Simulation summary

compound; symmetry; system; theory; remark; result; measured
intermetallic NiAuAgIn2; P3m1, trigonal; neutral silver self-interstitial (Ag_{i}), relative to the pure elements, supercell of 30 atoms; PET-MAD-S 1.6 (machine-learned potential); doubtful: the cell, or its vacuum, may be too small for this result; formation enthalpy 0.00 eV; -
CsAgTeS3; P2_1/c, monoclinic; -; DFT-PBEsol; doubtful; hole eff. mass (directional harmonic avg.) 0.935 m0; -
strontium nickel silicide (SrNiSi2); R-3m, rhombohedral; (10-10) facet, d_slab = 6.7 Å; DFT (LDA); doubtful: it includes the strain energy of another functional's geometry; surface energy σ 1.44 J/m2; -
Ca2Rh3Pt; R-3m; Ni substituting for Rh, 1 in 12; DFT-PBEsol; -; substitution energy E_sub 0.06 eV; -
B5P2AsBi2; P1; -; rSCAN; -; hole eff. mass (directional harmonic avg.) 0.328 m0; -
barium lanthanum ruthenium oxide (Ba2LaRuO6); R-3, rhombohedral; lithium at the ruthenium position (LiRu), site fraction 1/4; DFT-HSE06; "not the ground state; doubtful: the run may have ended in a false, metastable or unconverged electronic or spin state"; "calculated largest gap near E_F 0.600 eV; calculated E_LUMO − E_HOMO 0.600 eV; cell spin magnetic moment 5 μ_B; maximum spin magnetic moment on a single atom 0.533 μ_B"; -
copper indium antimonide (Cu4InSb); F-43m, cubic; lead at the antimony position (PbSb), site fraction 1/4; DFT-HSE06; doubtful: it includes the strain energy of another functional's geometry; substitution energy E_sub -0.07 eV; -
SrTe; P63/mmc; (10-10) surface, 15.9 Å film; DFT-HSE06; -; electron affinity χ 3.07 eV; SrTe (Fm-3m): electron affinity = 2.4 eV (temperature dependence of conductivity and thermionic emission)
ordered RuGe0.125Si0.875; P4/mmm, tetragonal; neutral silicon vacancy (VSi) (site 4 of 5), relative to the pure elements, supercell of 32 atoms; DFT-r2SCAN; -; formation enthalpy 1.21 eV; -
intermetallic Sc3CoCu2(101) slab; P4/mmm, tetragonal; d_slab = 9.0 Å; DFT-r2SCAN; -; magnetic moment 0.02 μB per atom; -
copper iridium bromide (Cu2IrBr6); R-3, rhombohedral; -; DFT (LDA); -; calculated band gap E_g 0.00 eV; -
intermetallic MnNi3(0001) slab; P6_3/mmc, hexagonal; d_slab = 6.1 Å; PBEsol+DMFT; -; "largest long-lived d-shell local moment in the paramagnetic state 3.789 μ_B; largest instantaneous d-shell magnetic moment 3.892 μ_B"; -